optB88-vdW gives HfTi4CN4 (space group Imm2) (remark: doubtful: it includes the strain energy of another functional's geometry) a formation enthalpy of -1.80 eV atom⁻¹.
DFT (PBE) predicts that hexagonal InCsO₂ (space group P6₃/mmc, No. 194) has a volume of 17.7 Å³ per atom.
r2SCAN meta-GGA predicts that trigonal SnSi₅ (space group P3m1, No. 156) (remark: doubtful: the gap is so narrow that the bands may be inverted) has a harmonic mean of the directional hole effective masses of 0.195 m₀.
RPBE gives LiCrO2 (space group C2/m) a harmonic mean of the directional hole effective masses of 2.330 m₀ and a max. atomic spin moment m_s of 2.526 Bohr magnetons. Experimentally, LiCrO2 (R-3m) has an ordered moment of 2.68 μB (for Cr, give or take 0.13).
revTPSS gives monoclinic MnCd₅Se₂Te₄ (space group Cm, No. 8) a net magnetic moment μ of 0.42 μB/atom.
PBE+U predicts that orthorhombic MnTi₂K₂O₇ (space group P2₁2₁2, No. 18) has a net magnetic moment μ of 0.25 μB/atom.
DFT (PBE) gives β-TaNO (space group P21/c) (-1.5% biaxial strain in the (001) plane) a CBM effective mass of 0.74 m₀.
DFT (PBE) predicts that orthorhombic HfAl₂PbO₆ (space group Imm2, No. 44) has a volume of 10.8 Å³ per atom.
GW (G0W0@PBE) gives HfO2 (space group P42/nmc) a computed minimum direct band gap of 6.481 eV. Experiment gives HfO2 (monoclinic, P21/c) a smallest direct gap of 5.61 eV (powder, 300 K, diffuse reflectance).
LAK gives cubic RuGe (space group F4̄3m, No. 216) a total-energy difference E − E_P213 of 632.2 meV per atom.
PBEsol+D3(BJ) gives monoclinic Al₃B₅N₈ (space group Cm, No. 8) (-2% [100] uniaxial strain) a CBM effective mass of 0.40 m₀.
PBE+D3(BJ) gives trigonal ZrS₂ (zirconium disulfide) (space group P3̄m1, No. 164) a volume of 21.8 Å³ per atom.
DFT (PBEsol) gives trigonal AlGaInP₃ (space group P3m1, No. 156) (biaxially strained by +3% in the (0001) plane, cell otherwise fixed) (remark: doubtful) a total (electronic + ionic) dielectric constant of 13.5.
WC predicts that YInAlN3 (space group P4mm) has a volume of 12.2 Å³ per atom.
PBE+U gives orthorhombic TaMn₂Na₃O₆ (space group Fddd, No. 70) a volume of 11.9 Å³ per atom.
r2SCAN meta-GGA predicts that hexagonal Al₃Zr₄ (space group P6/mmm, No. 191) (biaxially strained by +2.4% in the (0001) plane, cell otherwise fixed) has a mean nearest-neighbor separation of 2.828 Å, a shortest center-to-vertex distance in the Zr coordination polyhedron of 2.586 Å and a longest Zr bond length in the first coordination shell of 3.466 Å.
r2SCAN meta-GGA predicts that trigonal PtRu₄ (space group P3̄m1, No. 164) (biaxially strained by -3% in the (0001) plane, cell otherwise fixed) has a mean nearest-neighbor separation of 2.602 Å, a shortest center-to-vertex distance in the Pt coordination polyhedron of 2.635 Å and a longest Pt bond length in the first coordination shell of 2.873 Å.
r2SCAN+rVV10 gives monoclinic Sn₂Ge₂SSe₇ (space group Cm, No. 8) (remark: doubtful: it includes the strain energy of another functional's geometry) a formation enthalpy of -0.30 eV atom⁻¹.
DFT (PBE) gives orthorhombic SnSb (tin antimonide) (space group Pmna, No. 53) ((001)-plane biaxial strain: -2%) an average in-plane normal stress (+ tensile, − compressive) of -1.417 GPa.
GFN1-xTB (tight binding) gives monoclinic Al₃Ga₂P₃As₂ (space group Cm, No. 8) ((100)-plane biaxial strain: -4.5%) a volume of 20.8 Å³ per atom.
DFT (PBEsol) gives orthorhombic ordered W₀.₅Mo₀.₅O₃ (space group Pmm2, No. 25) a volume of 13.9 Å³ per atom.
HSE06 hybrid DFT gives trigonal ordered AlSe₀.₇₅S₀.₂₅ (space group P3m1, No. 156) (biaxially strained by -1.5% in the (0001) plane, cell otherwise fixed) a computed minimum direct band gap of 3.149 eV.
DFT (PBEsol) predicts that orthorhombic TaBiSr₂O₆ (space group Pmm2, No. 25) (pressurized to 2 GPa) has a longest Sr bond length in the first coordination shell of 2.996 Å and a change in cell volume of -3.059 %.
DFT (PBE) predicts that orthorhombic HfAl₂SrO₆ (space group Imm2, No. 44) ((001)-plane biaxial strain: -0.8%) has a volume of 10.5 Å³ per atom.